{"formula": "Ir4CuAuZn6", "sg": "C2/m", "xc": "r²SCAN", "density of states within about 0.4 eV of the Fermi energy [states/eV per atom]": 0.221, "GH [GPa]": 77.91, "Young's modulus (Voigt–Reuss–Hill average) [GPa]": 206.2, "formation energy referenced to the Cmmm phases of Ir2AuZn3 and Ir2CuZn3 [meV atom⁻¹]": 3.680, "VRH Poisson's ratio": 0.324, "polycrystalline longitudinal sound velocity [km s⁻¹]": 4.560}
{"formula": "LiBa5Nb4O15", "sg": "R-3m", "xc": "r²SCAN", "unit-cell edge length a [Å]": 5.804, "c [Å]": 35.74, "measured": "a = 5.801, c = 35.675 Å (298 K, diffraction)"}
{"formula": "CaHgSn", "sg": "P63mc", "case": "(11-20) facet, thickness t = 9.6 Å", "xc": "PBEsol", "surface energy [J m⁻²]": 0.80}
{"formula": "K2CdSn", "sg": "Cmcm", "xc": "r²SCAN", "calculated gap between the highest occupied and lowest unoccupied levels [eV]": 0.169}
{"formula": "Ag2SiAs2", "sg": "I-42d", "case": "(110) facet, thickness t = 12.0 Å", "xc": "sX-LDA", "calculated energy gap [eV]": 1.34}
{"formula": "ScZrRh2", "sg": "P4/mmm", "case": "titanium substitutional on scandium, substitution level 1/8", "xc": "r²SCAN", "substitutional energy [eV]": 0.81}
{"formula": "Ag2Zn3Al2", "sg": "C2/m", "case": "Ga substituting for Al, 1 in 8", "xc": "HSE06", "density of states within about 0.4 eV of the Fermi energy [states/eV per atom]": 0.266}
{"formula": "In3Al2SbAs4", "sg": "Cm", "xc": "r²SCAN", "electron band mass [m0]": 0.06}